DFT results

Al6 Mo1 Nb1 (space group Cmmm) by DFT-PBEsol → electronic DOS in a window of about ±0.2 eV centered on the Fermi energy 0.399 states/eV per atom, shear modulus (VRH average) 96.34 GPa, Young's modulus E in the Hill approximation 235.1 GPa, Voigt-Reuss-Hill Poisson ratio ν_VRH 0.220, speed of sound (longitudinal, polycrystalline) 7.496 km/s, transverse elastic wave velocity in the polycrystal 4.490 km/s
zinc-blende InAs (space group F-43m) by DFT-PBE → a-axis length 6.173 Å, D_calc 5.357 g/cm³, nearest-neighbor distance averaged over all atoms 2.673 Å, minimum first-shell distance around As 2.673 Å, longest As bond length in the first coordination shell 2.673 Å [lab value: a = 6.058 Å (298 K), density 5.7 g/cm³ (zincblende, 298 K)]
alpha-titanium, +1.5% strain applied along the [1-100] axis by DFT-r2SCAN (remark: without LO-TO splitting) → highest phonon wavenumber at q = 0 (without LO–TO splitting) 170 cm-1
I, sheet by DFT-PBE → nearest-neighbor distance averaged over all atoms 3.233 Å, vertical height h between the lowest and highest atoms 5.214 Å, a-axis length 4.393 Å, mean bond length between the I site and its 3 nearest neighbours 3.233 Å
beta-tellurium trioxide, ε_biax = -3% in the (0001) plane by DFT-PBEsol → lattice strain perpendicular to the (0001) planes 1.953 %
ferroelectric lithium niobate (space group R3c), relaxed from R3c by SevenNet-l3i5+D3(BJ) (machine-learned potential) → total energy with respect to the R-3 structure -26.97 meV atom⁻¹
SnPt2S2Te3Se, sheet, -2.4% uniaxial strain along a shortest lattice vector by DFT-r2SCAN (remark: doubtful) → VBM depth below vacuum 5.44 eV
Co3 Ge1 Ni1 Si3 (space group R3) by DFT-PBEsol → ΔE_f -0.57 eV per atom
Sb1 Sc1 Se1 Te2, 2D form, uniaxially strained by -0.5% along a shortest lattice vector by DFT-PBE → calculated band gap 0.82 eV
S2 Se6 Si1 Sn3 (space group P-3m1) by PBE+D3(BJ) → directionally averaged hole effective mass (harmonic mean) 1.935 m_0
C14 Ge1 Si1 (space group Imm2), ε_biax = -0.75% in the (100) plane by GFN1-xTB (tight binding) → calculated band gap 3.52 eV
Al2 Ga1 Lu1 O6 (space group R3), ε_biax = -1.2% in the (10-10) plane by DFT-PBE → E(ε) − E(0) 3.152 meV atom⁻¹, avg. in-plane stress (+ = tension) -3.900 GPa
Ag2 Pt3 Ru5 (space group Cmmm), +1.5% strain applied along the [100] axis by DFT-PBE → atomic volume 15.1 Å³ per atom
Ag1 Ge2 Lu2 (space group P4/mbm) by PET-OMat-S (machine-learned potential) → atomic volume 20.7 Å³ per atom
Ag1 Al1 Cd2 (space group F-43m) by rev-vdW-DF2 (remark: doubtful) → ⟨v_F⟩ 12.50 10⁵ m/s
PbSb2Te4 (space group R-3m), +4.5% biaxial strain in the (0001) plane by DFT (LDA) → atomic volume 32.8 Å³ per atom
δ2-molybdenum mononitride, ε_biax = +3% in the (0001) plane by DFT-PBE → atomic volume 10.5 Å³ per atom [lab value: unstrained MoN (P63mc): volume 10.01 Å³/atom (diffraction)]
Mo1 Se1 Te1, 2D form, constrained to the SnTeSe lattice by DFT-PBE → electronic DOS in a window of about ±0.2 eV centered on the Fermi energy 0.892 states/eV per atom, spin polarization around the Fermi energy 69.00 %, maximum local spin moment 1.830 μ_B
InAlO3 (space group R3m), -2.25% biaxial strain in the (10-10) plane by MACE-MPA-0 (machine-learned potential) → lowest ω_opt(Γ) (< 0 if imaginary) 179.7 cm-1
CoPbH3 (space group Cmcm), +2.4% biaxial strain in the (010) plane, other dimensions held by rVV10 (remark: doubtful) → minimum first-shell distance around H 0.900 Å
Mo1 S3 Se1 Ti1 (space group P3m1), ε_biax = +1.5% in the (0001) plane by rev-vdW-DF2 → atomic volume 19.5 Å³ per atom
Ge1 N2 Si1 (space group R3m), ε_biax = +1% in the (0001) plane by DFT (LDA) → atomic volume 13.1 Å³ per atom
B20 cobalt monogermanide by DFT-PBE (remark: without LO-TO splitting) → highest phonon wavenumber at q = 0 (without LO–TO splitting) 285 cm-1
MnSi (manganese monosilicide) (space group Pm-3m) by DFT-r2SCAN → electronic DOS in a window of about ±0.2 eV centered on the Fermi energy 0.898 states/eV per atom, ⟨v_F⟩ 4.192 10⁵ m/s